Computed values

[PET-OMat-S (machine-learned potential)] Mn16PbGe (C2/m): V/N = 11.7 Å3/atom
[DFT (PBEsol)] NbVS₂Se₂ (P-3m1, no. 164), spins alternating (0001) planes: calculated band-gap energy = 0.00 eV
[PBEsol+D3] CdZnTe2 (P3m1) (remark: doubtful: it includes the strain energy of another functional's geometry): enthalpy of formation = -0.31 eV/atom
[HSE06 hybrid DFT] wurtz-stannite Cu₂CdSiS₄, at 2.5 GPa: calculated band-gap energy = 2.49 eV; vs observed: Cu2CdSiS4 (orthorhombic, Pmn21) at ambient pressure: band gap = 2.45 eV
[r2SCAN meta-GGA] Ba₃ZrTiRuO₉ (Amm2, no. 38): DOS within ~0.4 eV of E_F = 0.127 states/eV per atom, spin polarization around the Fermi energy = -89.56 %, max. atomic spin moment m_s = 1.239 μB
[PET-OMat-S+D3(BJ) (machine-learned potential)] C₂H₉N₄Te₄P (Cc, no. 9): lowest optical-branch frequency at the BZ center (negative for an imaginary mode) = 15.92 1/cm
[HSE06 hybrid DFT] ordered Ge₀.₅Si₃.₅C (Cm, no. 8) (remark: doubtful): calculated band-gap energy = 0.40 eV
[r2SCAN meta-GGA] ordered Ba₀.₈Ca₀.₂Te (R-3m, no. 166): CBM effective mass = 0.38 mₑ
[rev-vdW-DF2] ordered TiS₀.₄Se₀.₈Te₀.₈ (P3m1, no. 156): V/N = 23.1 Å3/atom
[MS0] NiIn₄ (I4/mmm, no. 139): DOS within ~0.2 eV of E_F = 0.433 states/eV per atom
[r2SCAN meta-GGA] ZrTa2Fe3 (P4/mmm), spins ferromagnetic: enthalpy of formation = -0.04 eV/atom
[PET-MAD-S 1.6 (machine-learned potential)] Te3P4 (R-3m) (remark: doubtful: it includes the strain energy of another functional's geometry): enthalpy of formation = 0.25 eV/atom
[DD-r²SCANH] α-silicon nitride (P31c, no. 159), +5.4% shear strain between [0001] and [11-20]: calculated direct gap E_g,dir = 7.084 eV; vs observed: unstrained Si3N4 (P31c): optical gap = 5.6 eV (powder, diffuse reflectance edge)
[MS-PBEl] SrPtGa₆ (P4/mmm, no. 123): V/N = 19.6 Å3/atom
[DFT (PBEsol)] Cu3Fe2Co (Pm), at 6 GPa: unit-cell parameter a = 2.427 Å, unit-cell edge length b = 4.084 Å, unit-cell parameter c = 6.681 Å, density = 9.191 g/cm³, mean NN distance = 2.427 Å, smallest first-neighbour distance of iron = 2.427 Å
[SG4] PdPt₂Sb₂ (R-3m, no. 166), -1% uniaxial strain along [11-20]: calculated band-gap energy = 0.00 eV